Relaxed structures from a DFT study of Mo on Sb's site in Sb2Te3 (R-3m)

They can include metastable forms and reference structures, such as a clean host or a free molecule. Learned potentials proposed many of the starting structures, and made any amorphous part.

A periodic cell (MoSb19Te30, net moment 3 μB), relaxed in HSE06:
50
Lattice="10.7161 -3.7122 0 -4.2864 2.4748 -10.3073 0 14.8487 0" pbc="T T T"
Te -2.154 6.204 -10.287
Te 2.142 6.176 -10.298
Te 6.431 6.191 -10.295
Te -0.001 9.886 -10.299
Te 0.113 2.401 -10.209
Te 4.154 2.402 -10.19
Te 2.157 13.745 -10.226
Mo 2.127 1.224 -8.588
Sb 4.285 12.379 -8.361
Sb -2.113 16.09 -8.359
Sb 6.381 1.225 -8.316
Sb -0.011 4.921 -8.316
Sb 4.276 4.92 -8.321
Sb 2.154 8.649 -8.338
Sb -2.122 8.655 -8.309
Sb 6.448 8.685 -8.318
Sb 0.03 12.38 -8.347
Te 4.082 0.104 -6.872
Te 2.115 3.48 -6.887
Te 0.16 14.936 -6.89
Te 4.269 7.431 -6.662
Te 2.135 11.166 -6.672
Te 6.417 11.164 -6.664
Te -2.164 3.704 -6.631
Te 6.408 3.715 -6.649
Te 0 7.424 -6.638
Te -2.135 11.19 -6.641
Te 6.441 -1.229 -3.704
Te 4.289 9.888 -3.657
Te 8.599 9.9 -3.672
Te 2.166 13.61 -3.652
Te 0.038 2.483 -3.6
Te 4.308 2.492 -3.609
Te 8.587 2.468 -3.623
Te 2.133 6.17 -3.588
Te 6.446 6.184 -3.624
Te 0.014 9.876 -3.625
Sb 8.58 -2.481 -1.984
Sb 2.12 1.25 -1.973
Sb 6.428 1.248 -1.985
Sb 6.433 8.638 -2.035
Sb 0.001 12.376 -1.96
Sb 4.293 12.382 -2.014
Sb 0.018 5.019 -1.933
Sb 4.264 4.952 -1.867
Sb 8.573 4.965 -1.913
Sb 2.127 8.686 -1.92
Te -0.005 0.014 -0.026
Te 8.571 7.424 -0.004
Te 2.141 11.155 -0.012

A periodic cell (MoSb19Te30, charge +3), relaxed in HSE06 with forces of up to 0.11 eV/Å left:
50
Lattice="10.7161 -3.7122 0 -4.2864 2.4748 -10.3073 0 14.8487 0" pbc="T T T"
Te -2.167 6.194 -10.258
Te 2.136 6.166 -10.274
Te -0.015 9.88 -10.275
Te 4.286 9.904 -10.297
Te 6.413 6.187 -10.242
Te 0.175 2.373 -10.143
Te 4.09 2.378 -10.09
Te 2.18 13.824 -10.147
Mo 2.111 1.245 -8.548
Sb 0.073 12.298 -8.393
Sb -2.167 16.14 -8.404
Sb 6.398 1.246 -8.31
Sb 4.29 4.948 -8.314
Sb -0.065 4.972 -8.318
Sb 2.173 8.615 -8.345
Sb -2.137 8.666 -8.265
Sb 6.467 8.67 -8.323
Sb 4.272 12.333 -8.336
Te 0.21 14.959 -6.984
Te 4.016 0.118 -6.929
Te 2.076 3.425 -6.931
Te 4.32 7.427 -6.662
Te 2.139 11.138 -6.671
Te 6.43 11.208 -6.67
Te -2.183 3.711 -6.648
Te 6.407 3.712 -6.637
Te 0.019 7.392 -6.633
Te -2.104 11.193 -6.645
Te 6.415 -1.221 -3.736
Te 4.3 9.915 -3.654
Te 8.603 9.925 -3.693
Te 2.188 13.592 -3.654
Te 0.055 2.499 -3.599
Te 4.302 2.483 -3.628
Te 8.574 2.464 -3.622
Te 2.142 6.185 -3.565
Te 6.459 6.206 -3.636
Te 0 9.859 -3.623
Sb 8.562 -2.484 -2.091
Sb 2.106 1.226 -1.961
Sb 6.426 1.235 -2.036
Sb 6.429 8.631 -2.033
Sb 0.038 12.357 -1.952
Sb 4.305 12.378 -2.002
Sb 4.288 4.941 -1.914
Sb 0.007 5.02 -1.915
Sb 8.567 4.976 -1.905
Sb 2.137 8.705 -1.934
Te 10.691 -3.699 -0.014
Te 2.142 11.167 -0.012

A periodic cell (MoSb19Te30, charge +3, net moment 2 μB), relaxed in HSE06:
50
Lattice="10.7161 -3.7122 0 -4.2864 2.4748 -10.3073 0 14.8487 0" pbc="T T T"
Te -2.172 6.224 -10.295
Te 2.124 6.173 -10.283
Te -4.279 9.916 -10.294
Te -0.013 9.872 -10.303
Te 4.288 9.89 -10.305
Te 0.134 2.38 -10.174
Te 2.164 13.756 -10.193
Te 4.145 2.401 -10.146
Mo 2.136 1.228 -8.562
Sb -2.144 16.093 -8.371
Sb 6.382 1.238 -8.305
Sb -0.039 4.927 -8.31
Sb 4.251 4.921 -8.286
Sb 2.145 8.635 -8.329
Sb -2.137 8.676 -8.278
Sb 6.435 8.668 -8.288
Sb 0.032 12.372 -8.331
Sb 4.274 12.376 -8.337
Te 4.081 0.092 -6.867
Te 2.082 3.485 -6.876
Te 0.169 14.939 -6.904
Te 2.144 11.173 -6.655
Te -2.157 3.673 -6.628
Te 6.391 3.72 -6.629
Te -0.005 7.42 -6.623
Te 4.278 7.468 -6.624
Te -2.144 11.189 -6.599
Te 6.434 11.164 -6.643
Te 6.429 -1.23 -3.727
Te 6.445 6.18 -3.656
Te 4.32 9.884 -3.694
Te 8.627 9.876 -3.704
Te 2.172 13.603 -3.659
Te 0.036 2.495 -3.627
Te 4.293 2.491 -3.632
Te 8.56 2.478 -3.65
Te 2.147 6.191 -3.595
Te 0.006 9.881 -3.628
Sb 8.58 -2.484 -2.051
Sb 6.463 8.615 -2.076
Sb 6.423 1.247 -2.044
Sb 2.12 1.256 -1.991
Sb 0.022 5.035 -1.96
Sb 4.313 12.361 -2.026
Sb 4.28 4.968 -1.869
Sb 8.583 4.967 -1.931
Sb 2.147 8.674 -1.928
Sb 0.041 12.364 -1.942
Te -0.01 0.029 -0.03
Te 2.153 11.154 -0.011

A periodic cell (MoSb19Te30, charge -1), relaxed in HSE06:
50
Lattice="10.7161 -3.7122 0 -4.2864 2.4748 -10.3073 0 14.8487 0" pbc="T T T"
Te -2.16 6.226 -10.28
Te -4.278 9.931 -10.299
Te 0.171 2.4 -10.199
Te 4.125 2.397 -10.169
Te 2.138 13.786 -10.205
Mo 2.138 1.253 -8.544
Sb 6.386 1.223 -8.359
Sb 2.163 8.661 -8.355
Sb 6.463 8.713 -8.352
Sb -2.092 16.079 -8.401
Sb -0.03 4.94 -8.297
Sb -2.133 8.682 -8.326
Sb 0.006 12.367 -8.333
Sb 4.288 12.383 -8.343
Sb 4.287 4.955 -8.234
Te 0.202 14.968 -6.977
Te 4.051 0.145 -6.932
Te 2.118 3.406 -6.941
Te -2.169 3.714 -6.672
Te 2.139 11.18 -6.675
Te 6.429 11.198 -6.674
Te 6.411 3.725 -6.648
Te 0.001 7.426 -6.647
Te 4.275 7.455 -6.645
Te -2.132 11.216 -6.627
Te 6.464 -1.205 -3.678
Te 0.014 9.86 -3.651
Te 4.307 9.891 -3.662
Te 8.606 9.903 -3.679
Te 2.177 13.64 -3.655
Te 0.042 2.514 -3.569
Te 4.312 2.472 -3.621
Te 8.574 2.501 -3.611
Te 2.101 6.143 -3.564
Te 6.435 6.225 -3.611
Sb 2.148 1.245 -1.995
Sb 6.412 1.278 -1.96
Sb 6.436 8.723 -2.042
Sb 0.008 12.38 -2.009
Sb 4.345 12.38 -2.012
Sb 8.591 -2.435 -1.924
Sb -0.044 4.999 -1.897
Sb 8.528 4.996 -1.908
Sb 2.085 8.648 -1.931
Sb 4.266 5.004 -1.84
Te -0.007 0.017 -0.039
Te 6.436 3.714 0
Te 4.291 7.405 -0.009
Te 8.587 7.439 0
Te 2.145 11.151 -0.021

A periodic cell (MoSb19Te30, charge -3), relaxed in HSE06 with forces of up to 0.12 eV/Å left:
50
Lattice="10.7161 -3.7122 0 -4.2864 2.4748 -10.3073 0 14.8487 0" pbc="T T T"
Te -2.136 6.217 -10.291
Te 6.426 6.211 -10.302
Te 0.151 2.37 -10.205
Te 4.141 2.388 -10.19
Te 2.163 13.827 -10.172
Mo 2.109 1.268 -8.493
Sb 2.195 8.669 -8.414
Sb 6.497 8.72 -8.4
Sb 0.018 12.375 -8.367
Sb 4.29 12.416 -8.358
Sb 6.396 1.226 -8.321
Sb 0.023 4.953 -8.269
Sb 4.276 4.965 -8.26
Sb -2.119 8.663 -8.339
Sb -2.129 16.11 -8.307
Te 0.239 14.996 -6.973
Te 3.979 0.209 -6.949
Te 2.115 3.414 -6.922
Te 6.425 3.72 -6.667
Te 0.019 7.429 -6.676
Te 4.288 7.445 -6.692
Te -2.114 11.211 -6.669
Te 2.16 11.164 -6.718
Te 6.425 11.209 -6.669
Te -2.187 3.718 -6.619
Te 6.486 -1.239 -3.683
Te 0.024 9.853 -3.653
Te 8.595 9.894 -3.679
Te 0.05 2.48 -3.554
Te 4.326 2.472 -3.627
Te 8.588 2.467 -3.575
Te 2.081 6.133 -3.562
Te 6.439 6.228 -3.59
Te 4.288 9.876 -3.643
Te 2.214 13.67 -3.634
Sb 6.415 1.222 -1.97
Sb 6.366 8.699 -2.045
Sb -0.034 12.396 -2.046
Sb 4.289 12.446 -1.97
Sb 8.585 -2.468 -1.896
Sb 2.145 1.282 -1.948
Sb -0.056 4.973 -1.879
Sb 4.221 4.956 -1.857
Sb 8.515 4.988 -1.892
Sb 2.072 8.653 -1.943
Te 0.004 0.008 -0.058
Te 6.43 3.693 -0.006
Te 4.298 7.404 -0.027
Te 8.614 7.457 -0.012
Te 2.164 11.165 -0.03

A periodic cell (MoSb19Te30, charge +2, net moment 1 μB), relaxed in HSE06:
50
Lattice="10.7161 -3.7122 0 -4.2864 2.4748 -10.3073 0 14.8487 0" pbc="T T T"
Te -2.17 6.21 -10.281
Te 2.133 6.17 -10.277
Te 6.438 6.192 -10.278
Te -0.013 9.88 -10.3
Te 4.283 9.892 -10.306
Te 0.141 2.392 -10.179
Te 4.142 2.397 -10.158
Te 2.155 13.765 -10.201
Mo 2.13 1.233 -8.572
Sb 4.28 12.36 -8.363
Sb -2.138 16.101 -8.388
Sb 6.384 1.243 -8.321
Sb -0.038 4.942 -8.303
Sb 4.265 4.929 -8.291
Sb 2.158 8.638 -8.334
Sb -2.138 8.678 -8.284
Sb 6.447 8.667 -8.31
Sb 0.034 12.372 -8.347
Te 4.065 0.092 -6.897
Te 2.089 3.477 -6.881
Te 0.162 14.949 -6.913
Te 2.146 11.164 -6.674
Te 6.431 11.177 -6.667
Te -2.171 3.689 -6.643
Te 6.394 3.708 -6.64
Te 0.006 7.416 -6.626
Te 4.287 7.456 -6.636
Te -2.146 11.196 -6.618
Te 6.439 -1.214 -3.713
Te 4.312 9.891 -3.674
Te 8.614 9.892 -3.698
Te 2.165 13.605 -3.656
Te 0.049 2.491 -3.611
Te 4.296 2.488 -3.612
Te 8.573 2.472 -3.63
Te 2.152 6.17 -3.586
Te 6.444 6.186 -3.63
Te 0 9.871 -3.629
Sb 6.45 8.633 -2.052
Sb 8.58 -2.481 -2.028
Sb 2.118 1.243 -1.98
Sb 6.429 1.241 -2.016
Sb 0.022 12.362 -1.961
Sb 4.308 12.364 -2.015
Sb 0.03 5.023 -1.937
Sb 4.286 4.968 -1.857
Sb 8.574 4.963 -1.918
Sb 2.139 8.674 -1.931
Te 10.697 -3.697 -0.03
Te 2.15 11.156 -0.014

A periodic cell (MoSb19Te30, charge -1, net moment 2 μB), relaxed in HSE06:
50
Lattice="10.7161 -3.7122 0 -4.2864 2.4748 -10.3073 0 14.8487 0" pbc="T T T"
Te -2.152 6.198 -10.276
Te 2.146 6.171 -10.292
Te 6.431 6.191 -10.281
Te 0.007 9.895 -10.293
Te 4.292 9.91 -10.3
Te 2.154 13.745 -10.252
Te 0.111 2.392 -10.231
Te 4.156 2.415 -10.201
Mo 2.125 1.221 -8.596
Sb 4.281 12.389 -8.357
Sb -2.12 16.092 -8.363
Sb 6.38 1.224 -8.322
Sb 0.006 4.904 -8.321
Sb 4.293 4.931 -8.324
Sb 2.169 8.644 -8.336
Sb -2.103 8.654 -8.31
Sb 6.464 8.695 -8.348
Sb 0.025 12.377 -8.342
Te 4.076 0.119 -6.867
Te 2.126 3.467 -6.897
Te 0.152 14.944 -6.899
Te 6.421 3.718 -6.668
Te 0.007 7.405 -6.655
Te 4.283 7.433 -6.673
Te 2.135 11.164 -6.674
Te 6.409 11.178 -6.678
Te -2.174 3.713 -6.649
Te -2.125 11.201 -6.649
Te 6.44 -1.231 -3.697
Te 4.286 9.864 -3.655
Te 8.602 9.906 -3.669
Te 0.033 2.485 -3.598
Te 4.305 2.505 -3.596
Te 8.59 2.476 -3.607
Te 2.134 6.166 -3.562
Te 6.45 6.175 -3.618
Te 0.019 9.868 -3.612
Te 2.161 13.613 -3.648
Sb 8.552 -2.493 -1.961
Sb 2.104 1.263 -1.973
Sb 6.42 1.251 -1.979
Sb 6.413 8.626 -2.044
Sb 0.001 12.385 -1.97
Sb 4.292 12.38 -2.015
Sb 0.004 4.998 -1.93
Sb 8.573 4.969 -1.896
Sb 2.114 8.675 -1.906
Sb 4.258 4.951 -1.848
Te -0.006 0.014 -0.025
Te 2.145 11.159 -0.012

A periodic cell (MoSb19Te30, charge -3, net moment 2 μB), relaxed in HSE06:
50
Lattice="10.7161 -3.7122 0 -4.2864 2.4748 -10.3073 0 14.8487 0" pbc="T T T"
Te -2.152 6.209 -10.269
Te 2.152 6.179 -10.298
Te 6.415 6.192 -10.285
Te 0.007 9.892 -10.304
Te 4.299 9.928 -10.298
Te 2.14 13.757 -10.254
Te 0.132 2.387 -10.232
Te 4.154 2.41 -10.205
Mo 2.125 1.217 -8.568
Sb 6.38 1.219 -8.357
Sb 2.182 8.649 -8.357
Sb 6.479 8.707 -8.374
Sb -2.096 16.099 -8.386
Sb 0.016 4.921 -8.307
Sb 4.272 4.936 -8.267
Sb -2.115 8.662 -8.336
Sb 0.025 12.352 -8.337
Sb 4.286 12.406 -8.336
Te 4.071 0.149 -6.867
Te 2.11 3.382 -6.896
Te 0.155 14.967 -6.927
Te -2.177 3.735 -6.681
Te 6.413 3.722 -6.682
Te 0.011 7.406 -6.677
Te 4.282 7.441 -6.687
Te -2.132 11.206 -6.66
Te 2.132 11.164 -6.675
Te 6.425 11.185 -6.699
Te 6.477 -1.225 -3.673
Te 8.62 9.879 -3.664
Te 0.036 2.48 -3.568
Te 4.306 2.468 -3.591
Te 8.588 2.5 -3.584
Te 2.138 6.138 -3.558
Te 6.427 6.205 -3.607
Te 0.033 9.838 -3.634
Te 4.297 9.862 -3.623
Te 2.141 13.652 -3.638
Sb 2.106 1.25 -1.954
Sb 6.403 1.254 -1.959
Sb 6.415 8.633 -2.023
Sb -0.022 12.379 -2.004
Sb 4.298 12.375 -2.007
Sb 8.544 -2.464 -1.934
Sb 0.007 4.971 -1.919
Sb 4.262 4.967 -1.855
Sb 8.562 4.96 -1.901
Sb 2.082 8.645 -1.91
Te 2.163 11.147 -0.014
Te -0.01 14.848 -0.028

A periodic cell (MoSb19Te30, charge +1, net moment 2 μB), relaxed in DD-RSH-CAM:
50
Lattice="10.7161 -3.7122 0 -4.2864 2.4748 -10.3073 0 14.8487 0" pbc="T T T"
Te -2.16 6.205 -10.281
Te 2.141 6.167 -10.297
Te 6.428 6.194 -10.282
Te -0.004 9.877 -10.297
Te 0.109 2.401 -10.195
Te 4.153 2.409 -10.196
Te 2.162 13.749 -10.207
Mo 2.125 1.226 -8.558
Sb -2.119 16.097 -8.356
Sb 6.371 1.227 -8.304
Sb -0.042 4.934 -8.294
Sb 4.268 4.925 -8.29
Sb 2.15 8.641 -8.322
Sb -2.138 8.663 -8.284
Sb 6.445 8.68 -8.301
Sb 0.036 12.37 -8.346
Sb 4.288 12.356 -8.35
Te 4.069 0.093 -6.84
Te 2.097 3.471 -6.848
Te 0.174 14.935 -6.848
Te -2.175 3.705 -6.587
Te 6.402 3.716 -6.596
Te -0.006 7.422 -6.592
Te 4.273 7.441 -6.607
Te -2.134 11.195 -6.59
Te 2.131 11.158 -6.631
Te 6.419 11.173 -6.615
Te 6.439 -1.226 -3.754
Te 4.304 2.501 -3.662
Te 8.59 2.461 -3.663
Te 6.442 6.174 -3.671
Te 0.014 9.868 -3.669
Te 4.294 9.896 -3.703
Te 8.612 9.885 -3.733
Te 2.187 13.606 -3.699
Te 0.035 2.499 -3.637
Te 2.141 6.184 -3.62
Sb 6.446 8.635 -2.07
Sb 8.589 -2.473 -2.021
Sb 2.136 1.25 -1.996
Sb 6.43 1.251 -2.012
Sb 0.018 12.372 -1.988
Sb 4.309 12.385 -2.022
Sb 0.021 5.021 -1.931
Sb 4.273 4.955 -1.885
Sb 8.572 4.964 -1.933
Sb 2.14 8.684 -1.938
Te -0.007 0.019 -0.03
Te 8.57 7.421 -0.005
Te 2.137 11.157 -0.006

A periodic cell (MoSb19Te30, net moment 3 μB), relaxed in DD-RSH-CAM:
50
Lattice="10.7161 -3.7122 0 -4.2864 2.4748 -10.3073 0 14.8487 0" pbc="T T T"
Te -2.156 6.202 -10.276
Te 2.141 6.172 -10.298
Te 6.429 6.186 -10.285
Te 0 9.889 -10.294
Te 0.109 2.404 -10.206
Te 4.154 2.409 -10.193
Te 2.158 13.74 -10.229
Mo 2.131 1.222 -8.58
Sb 4.283 12.382 -8.355
Sb -2.119 16.087 -8.353
Sb 6.375 1.228 -8.306
Sb -0.011 4.927 -8.304
Sb 4.276 4.924 -8.309
Sb 2.152 8.647 -8.328
Sb -2.123 8.662 -8.294
Sb 6.455 8.683 -8.31
Sb 0.03 12.377 -8.342
Te 2.11 3.468 -6.877
Te 0.168 14.942 -6.88
Te 4.069 0.108 -6.844
Te -2.172 3.709 -6.604
Te 6.412 3.718 -6.618
Te -0.005 7.425 -6.608
Te 4.275 7.437 -6.638
Te -2.135 11.19 -6.606
Te 2.137 11.163 -6.645
Te 6.406 11.168 -6.64
Te 6.44 -1.227 -3.745
Te 8.591 2.469 -3.651
Te 6.455 6.181 -3.657
Te 0.017 9.869 -3.65
Te 4.291 9.891 -3.696
Te 8.6 9.895 -3.704
Te 2.169 13.605 -3.679
Te 0.037 2.491 -3.623
Te 4.313 2.496 -3.623
Te 2.134 6.168 -3.605
Sb 8.576 -2.475 -2
Sb 2.127 1.243 -1.976
Sb 6.431 1.24 -1.99
Sb 6.429 8.646 -2.037
Sb 0.003 12.375 -1.975
Sb 4.296 12.381 -2.022
Sb 0.006 5.008 -1.932
Sb 4.272 4.959 -1.884
Sb 8.569 4.961 -1.924
Sb 2.134 8.682 -1.931
Te -0.003 0.014 -0.028
Te 8.573 7.427 0.001
Te 2.141 11.153 -0.012

A periodic cell (MoSb19Te30, charge +3), relaxed in DD-RSH-CAM:
50
Lattice="10.7161 -3.7122 0 -4.2864 2.4748 -10.3073 0 14.8487 0" pbc="T T T"
Te -2.172 6.196 -10.255
Te 2.135 6.164 -10.275
Te -0.017 9.873 -10.277
Te 4.283 9.902 -10.297
Te 6.417 6.19 -10.24
Te 0.172 2.376 -10.138
Te 4.092 2.383 -10.09
Te 2.184 13.82 -10.143
Mo 2.115 1.247 -8.533
Sb 0.066 12.3 -8.385
Sb -2.167 16.134 -8.391
Sb 6.401 1.246 -8.299
Sb -0.064 4.976 -8.306
Sb 4.289 4.952 -8.301
Sb 2.17 8.619 -8.331
Sb 6.465 8.672 -8.311
Sb 4.275 12.33 -8.326
Sb -2.139 8.668 -8.25
Te 0.211 14.953 -6.967
Te 4.012 0.119 -6.909
Te 2.073 3.42 -6.912
Te -2.182 3.707 -6.614
Te 6.403 3.711 -6.603
Te 0.019 7.399 -6.6
Te 4.318 7.433 -6.63
Te 2.135 11.138 -6.643
Te -2.11 11.197 -6.611
Te 6.433 11.204 -6.634
Te 6.413 -1.22 -3.768
Te 4.297 2.485 -3.658
Te 6.463 6.197 -3.669
Te 0.004 9.855 -3.651
Te 4.31 9.91 -3.687
Te 8.611 9.917 -3.73
Te 2.186 13.595 -3.68
Te 0.055 2.512 -3.624
Te 8.578 2.466 -3.649
Te 2.146 6.19 -3.591
Sb 8.563 -2.484 -2.105
Sb 2.111 1.226 -1.968
Sb 6.425 1.234 -2.045
Sb 6.43 8.632 -2.045
Sb 0.034 12.359 -1.969
Sb 4.308 12.376 -2.011
Sb 4.287 4.942 -1.931
Sb 0.002 5.014 -1.919
Sb 8.567 4.974 -1.918
Sb 2.142 8.701 -1.947
Te 10.688 -3.695 -0.019
Te 2.143 11.168 -0.011

A periodic cell (MoSb19Te30, charge +3, net moment 2 μB), relaxed in DD-RSH-CAM:
50
Lattice="10.7161 -3.7122 0 -4.2864 2.4748 -10.3073 0 14.8487 0" pbc="T T T"
Te -2.175 6.222 -10.29
Te 2.126 6.166 -10.283
Te 6.437 6.202 -10.285
Te -0.012 9.873 -10.303
Te 4.287 9.893 -10.303
Te 0.127 2.386 -10.186
Te 4.151 2.405 -10.156
Te 2.167 13.747 -10.204
Mo 2.133 1.227 -8.553
Sb -2.144 16.089 -8.357
Sb 6.383 1.24 -8.294
Sb -0.037 4.926 -8.3
Sb 4.252 4.927 -8.281
Sb 2.142 8.641 -8.314
Sb -2.143 8.676 -8.263
Sb 6.435 8.671 -8.279
Sb 0.024 12.373 -8.329
Sb 4.275 12.379 -8.33
Te 2.079 3.482 -6.853
Te 0.167 14.939 -6.877
Te 4.078 0.095 -6.841
Te -2.16 3.676 -6.597
Te 6.389 3.723 -6.597
Te -0.004 7.421 -6.595
Te 4.277 7.468 -6.596
Te -2.145 11.192 -6.572
Te 2.143 11.17 -6.632
Te 6.434 11.164 -6.613
Te 6.429 -1.229 -3.757
Te 0.035 2.507 -3.65
Te 4.289 2.496 -3.657
Te 8.57 2.477 -3.674
Te 6.448 6.167 -3.686
Te 0.009 9.879 -3.653
Te 4.323 9.877 -3.721
Te 8.634 9.87 -3.732
Te 2.171 13.608 -3.683
Te 2.152 6.192 -3.62
Sb 8.579 -2.479 -2.06
Sb 6.465 8.614 -2.079
Sb 6.421 1.247 -2.046
Sb 2.121 1.256 -1.991
Sb 0.017 5.027 -1.96
Sb 0.037 12.368 -1.957
Sb 4.316 12.361 -2.039
Sb 4.281 4.966 -1.894
Sb 8.582 4.96 -1.947
Sb 2.153 8.672 -1.938
Te -0.01 0.031 -0.033
Te 2.157 11.155 -0.007

A periodic cell (MoSb19Te30, charge -1), relaxed in DD-RSH-CAM:
50
Lattice="10.7161 -3.7122 0 -4.2864 2.4748 -10.3073 0 14.8487 0" pbc="T T T"
Te -2.161 6.224 -10.274
Te 2.15 6.186 -10.302
Te 6.432 6.216 -10.289
Te 0.173 2.4 -10.192
Te 4.119 2.398 -10.163
Te 2.14 13.784 -10.201
Mo 2.134 1.25 -8.529
Sb -2.099 16.081 -8.39
Sb 6.393 1.225 -8.348
Sb -0.034 4.946 -8.291
Sb -2.134 8.686 -8.309
Sb 2.163 8.662 -8.345
Sb 6.461 8.713 -8.338
Sb 0.004 12.36 -8.33
Sb 4.287 12.378 -8.337
Sb 4.289 4.958 -8.226
Te 0.208 14.97 -6.961
Te 4.043 0.155 -6.918
Te 2.11 3.396 -6.925
Te -2.174 3.716 -6.64
Te 6.413 3.727 -6.617
Te 0.001 7.426 -6.618
Te 4.275 7.46 -6.615
Te -2.133 11.222 -6.594
Te 2.136 11.18 -6.648
Te 6.426 11.204 -6.642
Te 6.467 -1.204 -3.711
Te 0.016 9.849 -3.681
Te 4.301 9.889 -3.692
Te 8.61 9.902 -3.712
Te 2.184 13.641 -3.683
Te 0.041 2.525 -3.593
Te 4.31 2.479 -3.646
Te 8.58 2.502 -3.634
Te 2.109 6.138 -3.592
Te 6.437 6.219 -3.642
Sb 2.149 1.243 -1.997
Sb 6.414 1.276 -1.966
Sb 6.437 8.723 -2.047
Sb 0.011 12.376 -2.024
Sb 4.34 12.379 -2.027
Sb 8.593 -2.438 -1.943
Sb -0.047 4.996 -1.896
Sb 4.271 5.002 -1.861
Sb 8.53 4.993 -1.92
Sb 2.092 8.646 -1.945
Te -0.004 0.012 -0.042
Te 4.29 7.409 -0.005
Te 8.585 7.445 -0.001
Te 2.147 11.152 -0.022

A periodic cell (MoSb19Te30, charge -3), relaxed in DD-RSH-CAM with forces of up to 0.13 eV/Å left:
50
Lattice="10.7161 -3.7122 0 -4.2864 2.4748 -10.3073 0 14.8487 0" pbc="T T T"
Te -2.137 6.214 -10.281
Te 6.423 6.208 -10.296
Te 0.152 2.371 -10.199
Te 4.133 2.388 -10.179
Te 2.163 13.83 -10.168
Mo 2.102 1.267 -8.48
Sb 2.195 8.671 -8.403
Sb 6.496 8.721 -8.389
Sb 0.014 12.371 -8.36
Sb 4.29 12.41 -8.352
Sb 6.4 1.224 -8.313
Sb 0.019 4.956 -8.262
Sb 4.276 4.973 -8.253
Sb -2.122 8.668 -8.323
Sb -2.132 16.109 -8.299
Te 0.241 14.994 -6.951
Te 3.973 0.21 -6.936
Te 2.117 3.406 -6.907
Te 4.29 7.453 -6.656
Te 2.157 11.166 -6.682
Te -2.188 3.719 -6.579
Te 6.424 3.719 -6.63
Te 0.021 7.429 -6.641
Te -2.12 11.215 -6.631
Te 6.418 11.211 -6.632
Te 6.492 -1.243 -3.725
Te 4.329 2.476 -3.659
Te 0.023 9.849 -3.687
Te 4.287 9.88 -3.678
Te 8.596 9.897 -3.72
Te 2.218 13.673 -3.666
Te 0.053 2.487 -3.584
Te 8.59 2.469 -3.607
Te 2.084 6.129 -3.598
Te 6.438 6.222 -3.626
Sb -0.032 12.392 -2.058
Sb 6.416 1.219 -1.979
Sb 2.15 1.279 -1.95
Sb 2.077 8.648 -1.954
Sb 6.372 8.701 -2.05
Sb 4.289 12.442 -1.982
Sb 8.588 -2.472 -1.913
Sb -0.059 4.972 -1.88
Sb 4.226 4.957 -1.872
Sb 8.52 4.985 -1.903
Te 0.009 0.004 -0.057
Te 6.429 3.693 -0.004
Te 4.295 7.408 -0.022
Te 8.612 7.462 -0.012
Te 2.164 11.167 -0.032

A periodic cell (MoSb19Te30, charge -3, net moment 2 μB), relaxed in DD-RSH-CAM:
50
Lattice="10.7161 -3.7122 0 -4.2864 2.4748 -10.3073 0 14.8487 0" pbc="T T T"
Te 0.125 2.391 -10.256
Te -2.152 6.209 -10.268
Te 2.156 6.178 -10.299
Te 6.411 6.193 -10.287
Te 0.017 9.913 -10.299
Te 4.298 9.954 -10.287
Te 4.147 2.414 -10.186
Te 2.155 13.773 -10.243
Mo 2.1 1.238 -8.573
Sb 2.192 8.659 -8.361
Sb 6.479 8.715 -8.377
Sb 6.373 1.226 -8.322
Sb 0.021 4.929 -8.293
Sb 4.291 4.953 -8.27
Sb -2.096 8.684 -8.321
Sb 0.04 12.381 -8.348
Sb 4.292 12.41 -8.328
Sb -2.102 16.118 -8.35
Te 2.106 3.406 -6.87
Te 0.171 14.971 -6.885
Te 4.018 0.199 -6.847
Te 6.423 3.729 -6.655
Te 0.009 7.426 -6.651
Te 4.291 7.449 -6.661
Te 2.141 11.163 -6.653
Te 6.424 11.199 -6.667
Te -2.182 3.747 -6.623
Te -2.124 11.23 -6.639
Te 6.499 -1.221 -3.72
Te 0.035 9.829 -3.67
Te 4.286 9.847 -3.672
Te 8.631 9.905 -3.702
Te 2.16 13.651 -3.653
Te 0.027 2.479 -3.598
Te 4.331 2.495 -3.619
Te 8.61 2.504 -3.62
Te 2.141 6.163 -3.571
Te 6.434 6.2 -3.632
Sb 6.393 8.647 -2.065
Sb 2.094 1.282 -1.959
Sb 6.411 1.256 -1.987
Sb -0.03 12.402 -2.027
Sb 4.294 12.402 -2.028
Sb 8.544 -2.463 -1.937
Sb -0.011 4.989 -1.937
Sb 4.24 4.953 -1.858
Sb 8.552 4.989 -1.91
Sb 2.08 8.67 -1.917
Te -0.002 0.012 -0.035
Te 2.169 11.177 -0.01

A periodic cell (MoSb19Te30, charge +2, net moment 1 μB), relaxed in DD-RSH-CAM:
50
Lattice="10.7161 -3.7122 0 -4.2864 2.4748 -10.3073 0 14.8487 0" pbc="T T T"
Te -2.17 6.208 -10.27
Te 2.133 6.165 -10.278
Te 6.435 6.187 -10.266
Te -0.011 9.882 -10.295
Te 4.285 9.896 -10.299
Te 0.133 2.398 -10.177
Te 4.145 2.407 -10.162
Te 2.157 13.755 -10.21
Mo 2.133 1.227 -8.556
Sb 4.279 12.368 -8.355
Sb -2.143 16.102 -8.384
Sb 6.38 1.245 -8.311
Sb -0.039 4.945 -8.291
Sb 4.266 4.934 -8.28
Sb 2.156 8.635 -8.321
Sb -2.141 8.685 -8.265
Sb 6.454 8.663 -8.303
Sb 0.035 12.371 -8.347
Te 4.06 0.097 -6.862
Te 2.087 3.469 -6.87
Te 0.16 14.95 -6.898
Te 2.147 11.159 -6.651
Te -2.18 3.691 -6.612
Te 6.395 3.711 -6.605
Te 0.003 7.42 -6.595
Te 4.293 7.46 -6.605
Te -2.141 11.2 -6.584
Te 6.423 11.175 -6.643
Te 6.439 -1.212 -3.755
Te 8.578 2.47 -3.657
Te 6.455 6.181 -3.667
Te 0.006 9.866 -3.656
Te 4.313 9.888 -3.711
Te 8.617 9.886 -3.733
Te 2.164 13.604 -3.682
Te 0.046 2.503 -3.633
Te 4.294 2.497 -3.635
Te 2.157 6.165 -3.605
Sb 6.447 8.64 -2.056
Sb 8.572 -2.477 -2.044
Sb 2.123 1.235 -1.982
Sb 6.426 1.234 -2.02
Sb 0.022 12.364 -1.977
Sb 4.313 12.366 -2.022
Sb 0.018 5.015 -1.936
Sb 4.294 4.971 -1.881
Sb 8.573 4.958 -1.928
Sb 2.143 8.669 -1.942
Te 10.699 -3.696 -0.034
Te 2.15 11.153 -0.016
